Computed values

Crystal; Symmetry; Case; Theory; Remark; Result; observed
MoSSe; P-3m1; -; rVV10; -; calculated band gap 0.5 eV; MoSSe (P3m1): optical gap 1.78 eV (film, 1 layer, 0 K, photoluminescence of the neutral exciton)
tetragonal Bi1 Hf1 Pt1(110) surface; I4mm; 12.1 Å thick; GGA-PBE; doubtful; density of states within about 0.2 eV of the Fermi level 0.555 states/eV per atom; -
TiTaC2; R-3m; (11-20) surface, 6.2 Å film; GGA-PBEsol; -; work function 4.1 eV; -
B1 AgCl(110) surface; -; 3.8 Å thick; GGA-PBEsol; -; "mean distance to the nearest neighbour 2.536 Å; distance between the film's outermost nuclei 2.267 Å; shortest distance between two atoms 2.536 Å"; -
SrAg2; Imma; (110) surface, 4.0 Å film; GGA-PBE; -; density of states within about 0.2 eV of the Fermi level 0.313 states/eV per atom; -
tetragonal As1 In1 Ni6; P4/mmm; neutral antisite In on the As sublattice, 32-atom cell, chemical potentials of the pure elements; MACE-MPA-0 (machine-learned potential); -; formation energy 0.7 eV; -
CdHgS2; Pmn21; (100) surface, 12.7 Å film; HSE06@PBE; -; ionization energy 6.3 eV; -
Th2S3-type Ti2O3; Pnma; -; GGA-PBE; -; volume 9 Å³ per atom; Ti2O3 (R-3c): volume 10.53 Å³/atom (diffraction)
SrBiTe2F; -; sheet; GGA-PBEsol; doubtful: the k-mesh, or the interpolation on it, may be too coarse; electron affinity 4.4 eV; -
tetragonal N5 Ta4; I4/m; neutral Ta vacancy defect, 36-atom supercell, Ta-rich conditions; PET-MAD-S 1.6 (machine-learned potential); -; formation energy 1.9 eV; -
P-AuBr; -; sheet, thickness of 3 layers; MS2; -; electron affinity 3.5 eV; -
monoclinic Al1 Ga1 In1 P3(010) surface; Cm; 8.0 Å thick; MS2; doubtful: it includes the strain energy of another functional's geometry; surface energy 0.8 J/m²; -
trigonal C2 N2 Ti1 W3; P3m1; C-site P (next to 6 W), 1/8 substitution; r²SCAN; doubtful: it includes the strain energy of another functional's geometry; substitution energy 2.2 eV; -
Fe; -; (111) film, ~8 Å thick, outermost Fe replaced by Ag; PW91; -; calculated band gap 0.0 eV; -
HfSiSe; P4/nmm; (100) surface, 3.6 Å film; LDA; -; work function 4.8 eV; -
tetragonal Ba2 Cu1 O2 Te1; P4/mmm; neutral Te vacancy defect, 24-atom cell, chemical potentials of the pure elements; MACE-MPA-0 (machine-learned potential); -; formation energy 1.6 eV; -